Task: estimate the r²SCAN result for orthorhombic Sr₂NiCu (Amm2).
Answer: λ_ep 0.182 and 300 K electron mean free path 12.83 nm

Q: What does r²SCAN give for CaLaS2 (P4/mmm)?
A: The elastic Debye temperature θ_D is 369.1 K.

Task: estimate the HISS result for L12 VRh₃.
Answer: electronic density of states near the Fermi level (within about 0.2 eV) 0.357 states/eV per atom and average v_F 6.829 10⁵ m/s

Task: estimate the r2SCAN+D3(BJ) result for monoclinic CdSbCl (P2₁/m) (remark: doubtful: it relaxed to a cell whose proportions differ from the given one's by over 8%).
Answer: compression modulus 31 GPa

Task: estimate the HSE06 result for PbGe8Si3 (P3m1) (+0.75% shear strain between [1-100] and [11-20]).
Answer: calculated min. direct gap 0.178 eV

Q: What does BLYP+SOC give for rhombohedral LaPt₂Sn (R3̄m) (remark: doubtful)?
A: The average v_F is 5.995 10⁵ m/s.

Task: estimate the LDA result for 3R-AgGaO₂ (remark: doubtful: it includes the strain energy of another functional's geometry).
Answer: E_f -1.5 eV/atom

Q: What does HSE06 give for monoclinic BaN₂ (C2/c)?
A: The calculated electronic band gap is 0.0 eV.

Q: What does HSE06 give for tetragonal MoWO₄ (P4/mmm) (remark: doubtful: the cell and its end members may not have kept one structure)?
A: The MoO₂–WO₂ mixing energy (Fm3̄m endmembers as reference) is -231.0 meV/atom.

Q: What does SevenNet-l3i5 (machine-learned potential) give for orthorhombic CoSi (Pnma)?
A: The softest optical mode frequency at q = 0 (negative if unstable) is 141.3 cm⁻¹.

Q: What does r²SCAN give for trigonal RbLiPdF₆ (P312)?
A: The softest optical mode frequency at q = 0 (negative if unstable) is 63.69 cm⁻¹, the average high-frequency dielectric constant is 2.236, the isotropically averaged refractive index n(λ → ∞) is 1.495 and the n_e − n_o is -0.054.

Q: What does WC give for cubic Sc₆In₂O (Fm3̄m)?
A: The calculated electronic band gap is 0.0 eV.

Task: estimate the HSE06+D3(BJ) result for Sn3SeS5 (R3) (-2.25% uniaxial strain along [11-20], other dimensions held).
Answer: calculated min. direct gap 2.117 eV, energy relative to the unstrained structure 5.158 meV/atom and axial stress under uniaxial loading (tensile positive) -3.374 GPa

Q: What does r²SCAN give for rhombohedral Mo₂CGe (R3m)?
A: The electronic density of states near the Fermi level (within about 0.2 eV) is 0.557 states/eV per atom, the average v_F is 4.680 10⁵ m/s, the directionally averaged bare plasma frequency is 5.332 eV, the basal-plane Drude plasma energy ħω_p is 5.641 eV, the Drude plasma energy ħω_p along the c axis is 4.654 eV and the direction-averaged ρλ is 9.487 10⁻¹⁶ Ω m².

Q: What does PBEsol give for hexagonal Nb₄C₂SiSn (P6̄m2)?
A: The ρ(300 K) is 24 μΩ-cm.

Q: What does PBEsol give for monoclinic YNbO₄ (P2/c)?
A: The compression modulus is 161 GPa.

Task: estimate the SevenNet-0 (machine-learned potential) result for rhombohedral Ge₅S₂Se₃ (R3̄m).
Answer: softest optical mode frequency at q = 0 (negative if unstable) -150.4 cm⁻¹

Task: estimate the r²SCAN result for SnB2O3H2 (P31m).
Answer: direction-averaged hole mass m_h (harmonic mean) 0.525 m0

Task: estimate the PET-OMAD-S (machine-learned potential) result for orthorhombic SrCaMgAsSb (Cmc2₁).
Answer: mean atomic volume 29 Å³ per atom

Q: What does MACE-MPA-0+D3(BJ) (machine-learned potential) give for Ge3Ga3Sb3SeS2 (P31m)?
A: The softest optical mode frequency at q = 0 (negative if unstable) is 33.07 cm⁻¹.

Task: estimate the PET-OMAD-S (machine-learned potential) result for monoclinic SiSe₂ (Cc) (remark: without LO-TO splitting).
Answer: top zone-centre optical mode 456 cm⁻¹
In experiments on SiSe2 (bulk chain structure of edge-sharing tetrahedra, Ibam), the highest zone-centre phonon is 515 cm⁻¹ (Raman).

Q: What does r²SCAN give for δ′-Ti₂N (+1% (001) biaxial strain)?
A: The unit cell dimension a is 4.170 Å, the length of lattice vector c is 8.801 Å, the density ρ is 4.763 g/cm^3, the average distance from each atom to its closest neighbor is 2.039 Å, the minimum first-shell distance around N is 2.039 Å and the longest center-to-vertex distance in the N coordination polyhedron is 2.091 Å.
When unstrained Ti2N (P42/mnm) is measured, the density is 4.91 g/cm³ (X-ray density). When unstrained Ti2N (delta', ThSi2 type, I41/amd) is measured, a = 4.198, c = 8.591 Å (298 K, composition about 38 at.% N).

Task: estimate the HSE06 result for L10 MnAl (-2.4% (110) biaxial strain) (remark: doubtful).
Answer: energy relative to the unstrained structure 11.79 meV/atom and average in-plane stress (tensile positive) -5.147 GPa

Task: estimate the PBEsol result for tetragonal TaNi (P4/nmm).
Answer: mean atomic volume 14 Å³ per atom